Calculated properties

Formula & Space group & Case & Functional & Remark & Result & experiment \\
\hline
Si & - & - & MS2 & - & cell volume per atom 20.1 Å3/atom & volume = 20.02 Å³/atom (diffraction) \\
α-SnS & - & isolated sheet, layer number N = 1 & LDA & - & IP 4.88 eV & SnS (Pnma): ionisation energy = 4.71 eV (single crystal, 300 K, XPS) \\
monoclinic Co$_2$Al$_5$ & No. 12 & (110)-oriented surface, film thickness 10.4 Å & r²SCAN & - & work function Φ 4.39 eV & - \\
Li2TaNbO6 & R3 & Ti substituting for Nb, 1 in 4 & PBE & - & net spin magnetization integrated over the cell 0.983 μ_B; maximum spin magnetic moment on a single atom 0.113 μ_B & - \\
beta-Sn$_3$N$_4$ & No. 176 & (0001)-oriented surface, film thickness 8.6 Å & PBE & - & specific surface energy 1.43 J/m² & - \\
orthorhombic Pb$_3$ZrTi$_2$O$_9$ & No. 25 & V$_{O}$ (q = 0) defect (site 5 of 6), 30-atom cell, μ$_i$ = μ$_i$(pure element) & PBEsol & doubtful: it includes the strain energy of another functional's geometry & E$_f$ 5.36 eV & - \\
InGaS2 & R3m & sheet, 2 layers & PBE+D3(BJ) & doubtful & IP 6.32 eV & - \\
greenockite (CdS) & - & - & PBEsol & - & computed E$_g$ 1.08 eV & band gap = 2.42 eV (wurtzite, at Γ) \\
tetragonal CoRh & No. 123 & (110)-oriented surface, film thickness 7.5 Å & PBE & - & average distance from each atom to its closest neighbor 2.462 angstrom; film thickness t from the outermost nuclear positions 5.665 angstrom; minimum distance between any two atoms 2.355 angstrom & - \\
rutile WO2 & P42/mnm & - & PBEsol & - & cell volume per atom 10.9 Å3/atom & WO2 (P21/c): volume = 11.09 Å³/atom (diffraction) \\
cubic ordered TiNiSi$_{0.25}$Ge$_{0.75}$ & No. 215 & - & PBE0 & - & computed E$_g$ 1.60 eV & - \\
trigonal ordered Ga$_{0.5}$Al$_{0.5}$N & No. 156 & (11$\bar{2}$0)-oriented surface, film thickness 7.9 Å & vdW-DF & - & IP 5.74 eV & - \\
WRuO4 & Cmmm & (100) surface, 10.1 Å film & PBEsol & - & specific surface energy 1.73 J/m² & - \\
cubic Rb$_2$SbCl$_6$ & No. 225 & S$_{Cl}$ defect, site fraction 1/24 & PBEsol & - & unit-cell edge length a 10.09 angstrom; average distance from the dopant site to its nearest neighbor 2.313 angstrom; volumetric strain based on volume per atom -0.397 % & - \\
trigonal InAl$_2$N$_3$ & No. 156 & V$_{N}$ (q = 0) defect (site 3 of 6), cell size N$_{atoms}$ = 48 & PBEsol & doubtful & net spin magnetization integrated over the cell 0.234 μ_B; maximum spin magnetic moment on a single atom 0.009 μ_B & - \\
CuPt-ordered In$_{0.5}$Ga$_{0.5}$Sb & No. 160 & (11$\bar{2}$0)-oriented surface, film thickness 8.9 Å & optB86b-vdW & doubtful: it includes the strain energy of another functional's geometry & specific surface energy 0.51 J/m² & - \\